- RbBi2 (Fd-3m), -1% biaxial strain in the (001) plane: revTPSS (remark: doubtful: the k-mesh, or the interpolation on it, may be too coarse) density of states within about 0.2 eV of the Fermi level 0.645 states/eV per atom
- hexagonal WS (P-6m2, #187), at the lattice parameters of NbS: r2SCAN density of states within about 0.2 eV of the Fermi level 0.847 states/eV per atom, mean Fermi velocity 5.434 10⁵ m/s
- rhombohedral ordered Si₂.₅Sn₀.₅C₂ (R3m, #160): LDA density of states within about 0.2 eV of the Fermi level 0.202 states/eV per atom
- hexagonal WReTe₄ (P-6m2, #187), at 4 GPa: r²SCAN+rVV10 density of states within about 0.2 eV of the Fermi level 0.532 states/eV per atom
- trigonal ZrSeTe (P3m1, #156): PBE+D3(BJ) density of states within about 0.2 eV of the Fermi level 0.258 states/eV per atom, mean Fermi velocity 4.216 10⁵ m/s, shear modulus (Hill average) 23.86 GPa, Young's modulus (Hill average) 57.49 GPa, elastic constant C11 82.56 GPa, elastic constant C12 16.52 GPa
- orthorhombic HfCoNiSi₂ (Cmme, #67): LDA density of states within about 0.2 eV of the Fermi level 0.584 states/eV per atom
- orthorhombic Ti₃CoPd₂Ge₃ (Amm2, #38), +0.5% uniaxial strain parallel to [100]: AM05 density of states within about 0.2 eV of the Fermi level 0.764 states/eV per atom
- tetragonal ordered Sn₀.₅Ge₀.₅Pb₃ (P-42m, #111), (001)-plane biaxial strain: -0.75%: PBEsol density of states within about 0.2 eV of the Fermi level 0.253 states/eV per atom
- hexagonal MoReS₄ (P-6m2, #187): rev-vdW-DF2 density of states within about 0.2 eV of the Fermi level 0.591 states/eV per atom, spin polarisation near the Fermi level 8.94 %, largest spin moment on one atom 0.240 μB
- L10 CoPd: r2SCAN density of states within about 0.2 eV of the Fermi level 0.802 states/eV per atom, mean Fermi velocity 4.317 10⁵ m/s, spin polarisation near the Fermi level -66.85 %, largest spin moment on one atom 2.144 μB; vs experiment: CoPd (alloy, Fm-3m): ordered moment 2 μB (for Co, neutron diffuse scattering)
- monoclinic SnTiMoTe₆ (Cm, #8), (001)-plane biaxial strain: +1%: revTPSS density of states within about 0.2 eV of the Fermi level 0.507 states/eV per atom
- cubic InTe (Fm-3m, #225): r²SCAN+D3(BJ)-ATM+SOC density of states within about 0.2 eV of the Fermi level 0.467 states/eV per atom
- Hf2S (P63/mmc), -0.8% biaxial strain in the (0001) plane: PBEsol density of states within about 0.2 eV of the Fermi level 0.421 states/eV per atom, energy relative to the unstrained cell 1.980 meV/atom, mean in-plane stress, positive in tension -1.936 GPa
- tetragonal ZrVC₂ (P4/mmm, #123): AM05 density of states within about 0.2 eV of the Fermi level 0.464 states/eV per atom, mean Fermi velocity 4.154 10⁵ m/s
- monoclinic Ta₃NiSi₄ (Pm, #6): RPBE (remark: doubtful: the average over energy may be far from the value at the Fermi level itself, and can even change the other way) density of states within about 0.2 eV of the Fermi level 0.455 states/eV per atom
- rhombohedral Nb₂Si₃C₅ (R3m, #160), +1% uniaxial strain parallel to [0001]: revTPSS density of states within about 0.2 eV of the Fermi level 0.376 states/eV per atom
- hexagonal ReO₃ (P6₃22, #182), (0001)-plane biaxial strain: +3%: PBEsol density of states within about 0.2 eV of the Fermi level 0.216 states/eV per atom, mean in-plane stress, positive in tension 8.941 GPa
- hexagonal LuRuB (P-62m, #189), (0001)-plane biaxial strain: +2%: AM05 (remark: doubtful) density of states within about 0.2 eV of the Fermi level 0.767 states/eV per atom
- tetragonal TlGaBi₂ (P-4m2, #115): TPSS (remark: doubtful) density of states within about 0.2 eV of the Fermi level 0.297 states/eV per atom
- orthorhombic ZrAl₂Sn (Pmm2, #25): revPBE+SOC density of states within about 0.2 eV of the Fermi level 0.414 states/eV per atom
- rhombohedral Li₂NbOsS₆ (R-3, #148): LDA density of states within about 0.2 eV of the Fermi level 0.721 states/eV per atom
- orthorhombic In₄N₃As (Pmm2, #25): r2SCAN (remark: doubtful: the k-mesh, or the interpolation on it, may be too coarse) density of states within about 0.2 eV of the Fermi level 0.095 states/eV per atom
- MoIrGe2 (P21), -2.4% biaxial strain in the (001) plane, other dimensions held: PBE density of states within about 0.2 eV of the Fermi level 0.602 states/eV per atom
- Au3Ga3Bi2 (Pmm2), on the lattice of Au3Ga3Sb2: PBEsol density of states within about 0.2 eV of the Fermi level 0.403 states/eV per atom
- hcp Ti, +1% uniaxial strain parallel to [1-100]: PBE density of states within about 0.2 eV of the Fermi level 1.094 states/eV per atom, energy relative to the unstrained cell 0.661 meV/atom, uniaxial stress, positive in tension 1.155 GPa
- HfPt3Si4 (Pm): r2SCAN density of states within about 0.2 eV of the Fermi level 0.441 states/eV per atom
- cubic Mg₃Sb₂P₄ (P-43m, #215): PBEsol density of states within about 0.2 eV of the Fermi level 0.230 states/eV per atom
- LaGa2 (P6/mmm), -1.5% biaxial strain in the (0001) plane: PBEsol density of states within about 0.2 eV of the Fermi level 0.601 states/eV per atom, mean Fermi velocity 4.399 10⁵ m/s, energy relative to the unstrained cell 6.281 meV/atom, mean in-plane stress, positive in tension -2.908 GPa
- Fe2PCl (P3m1), on the lattice of Co2PCl: PBE density of states within about 0.2 eV of the Fermi level 0.710 states/eV per atom, spin polarisation near the Fermi level -74.84 %, largest spin moment on one atom 2.893 μB
- CsMn2P2 (I4/mmm): PW91 density of states within about 0.2 eV of the Fermi level 0.715 states/eV per atom, spin polarisation near the Fermi level -68.97 %, largest spin moment on one atom 1.779 μB; vs experiment: ordered moment 2.94 μB (for Mn, at 3.5 K, by neutron diffraction, on a powder)
- tetragonal TaVS₅ (I4mm, #107): PBE density of states within about 0.2 eV of the Fermi level 0.579 states/eV per atom
- tetragonal RhCoAl₂ (P4/mmm, #123), +1.5% uniaxial strain parallel to [100]: SCAN density of states within about 0.2 eV of the Fermi level 0.340 states/eV per atom, mean Fermi velocity 3.705 10⁵ m/s